formula & space group & theory & mean atomic volume [Å3/atom] & experimental value \\
\hline
Fe5Pd & No. 10 & r²SCAN & 13 & - \\
Sc2Ir3RuAs4 & No. 21 & r²SCAN & 17 & - \\
ullmannite-type IrBiS & - & PBEsol & 19 & - \\
CdZnSnPbAs4 & No. 82 & r²SCAN & 28 & - \\
Mo2IrPt5 & No. 38 & OFR2 & 15 & - \\
ScNbGe & No. 129 & r2SCAN+SOC & 19 & - \\
Sc5PBiAs3 & No. 44 & PET-OMat-S (machine-learned potential) & 22 & - \\
ordered BeSi0.75Ge0.25P0.5Sb0.5As & No. 1 & r²SCAN & 20 & - \\
V8Al & No. 12 & r²SCAN & 14 & - \\
Hf5Ti3Zn2 & Amm2 & PBEsol & 18 & - \\
BaSrMgAs2 & Cmc21 & PET-OMAD-S (machine-learned potential) & 30 & - \\
CoPt3 & R-3m & MACE-MPA-0 (machine-learned potential) & 15 & CoPt3 (Pm-3m): volume = 14.06 Å³/atom (diffraction) \\